Simulation summary

formula; space group; system; theory; remark; result; experimental value
orthorhombic C2Cl4N3P; Cmcm; at 1 GPa; rVV10; -; volume 18.0 A^3/atom; -
tetragonal intermetallic TiZnCd2; P4/mmm; constrained to the TiZnIn2 lattice; TM; -; "N(E) within ~0.2 eV of EF 0.925 states/eV per atom; mean magnitude of the group velocity on the Fermi surface 3.199 10⁵ m/s; highest spin magnetic moment among all atomic sites 0.033 μ_B"; -
orthorhombic manganese aluminum germanide; Pmmn; moments alternating up-down-up-down; PBEsol; doubtful; energy relative to the solution from a ferromagnetic initial guess 181.4 meV per Mn atom; -
orthorhombic hafnium zirconium vanadium nitride (Hf2ZrVN4); Pmmm; constrained to the Hf2ZrTiN4 lattice; r²SCAN; -; bulk modulus 261 GPa; -
triclinic intermetallic RuCo3NiAg3; P1; ordered P1 structure with 47% unlike-atom pairs; r²SCAN; doubtful; formation energy from the elements 0.32 eV/atom; -
ZrMo2Se8; P-3m1; -; HSEsol; -; theoretical bandgap 0.55 eV; -
SnGeSi4N8; Pm; -; GFN1-xTB (tight binding); -; electron band mass 1.52 m0; -
Ba2Pt3AgSn4; P-4m2; -; r²SCAN; -; "a-axis length 4.796 Å; lattice parameter c 10.74 Å; volumetric mass density 9.695 g cm⁻³; mean nearest-neighbour distance 2.898 Å"; -
rhombohedral MoTiCSi; R3m; at 3 GPa; r²SCAN; -; volume change -1.585 %; -
monoclinic Sn3SiS4Se4; P2/m; +1.5% isotropic strain within the (100) plane; HSE06+D3; -; volume 24.6 A^3/atom; -
monoclinic intermetallic Fe2Co3Ni4; C2/m; -; PBEsol; -; avg. NN distance at the Ni site (12 neighbors) 2.464 Å; -
tetragonal potassium barium platinum oxide (KBa2PtO6); P4/mmm; -; PBEsol; doubtful; N(E) within ~0.2 eV of EF 1.085 states/eV per atom; -
rhombohedral B7N5P2; R3m; (11-20) in-plane biaxial strain of +1.5%, no out-of-plane cell relaxation; GFN1-xTB (tight binding); -; theoretical bandgap 0.83 eV; -
monoclinic magnesium cadmium zinc sulfide (Mg2Cd3ZnS6); P2/m; -2% uniaxial strain parallel to [001]; r²SCAN; -; "strain energy 2.572 meV per atom; σ_uniaxial (tensile > 0) -1.947 GPa"; -
trigonal tin scandium telluride (SnSc4Te7); P-3m1; -; vdW-DF2; -; electron band mass 1.04 m0; -
rhombohedral rubidium praseodymium sulfide (RbPrS2); R-3m; +1.5% isotropic strain within the (0001) plane; PBEsol; doubtful: the cell may not be fully relaxed; "lattice parameter c 22.46 Å; volumetric mass density 4.195 g cm⁻³; mean nearest-neighbour distance 2.960 Å; minimum first-shell distance around Pr 2.835 Å; longest Pr–X distance (X = first-shell neighbor) 2.835 Å; lattice strain Δd/d0 of the (0001) planes -0.897 %"; unstrained RbPrS2 (R-3m): a = 4.221, c = 22.897 Å